Calculated properties

| Formula | Space group | System | Theory | Remark | Result | lab value |
|---|---|---|---|---|---|---|
| monoclinic germanium arsenide | C2/m | - | r2SCAN+rVV10 | doubtful: it includes the strain energy of another functional's geometry | E_f -0.05 eV per atom | - |
| CuAl2-type Ta2Ni | - | (001) plane strained biaxially by -3% | DFT-r2SCAN | - | near-Fermi-level density of states (DOS, window half-width ≈ 0.2 eV) 0.973 states/eV per atom; energy relative to the unstrained structure 42.88 meV per atom; mean in-plane normal stress in the tension-positive convention -14.89 GPa | - |
| TaAgAl2 | P4/mmm | - | WC | - | theoretical band-gap energy 0.00 eV | - |
| Cu3AsS4 | P-43m | ε_[110] = +1%, uniaxial | OFR2 | - | volume 18.1 Å^3/atom | unstrained Cu3AsS4 (Pmn21): volume 18.37 Å³/atom (diffraction) |
| rock-salt tin telluride | - | - | optB88-vdW | - | theoretical band-gap energy 0.29 eV | band gap 0.3 eV (NaCl type) |
| CuZnHgBTe4 | I-4 | - | DFT-PBEsol | - | theoretical direct band gap 0.363 eV | - |
| BaSrPtI | P2_1/m | - | DFT-PBEsol | - | near-Fermi-level density of states (DOS, window half-width ≈ 0.4 eV) 0.442 states/eV per atom; G_VRH 14.49 GPa; E_VRH 37.57 GPa; maximum zone-centre vibrational frequency of the computational cell 133.5 1/cm; enthalpy of mixing ΔH_mix from the P21/m end members Sr2PtI and Ba2PtI -12.88 meV per atom; Poisson's ratio νH in the Hill approximation 0.296 | - |
| AgAu2TeSe3I | Cm | +3% uniaxial strain along [001] | RS-DDH | - | theoretical band-gap energy 1.35 eV | - |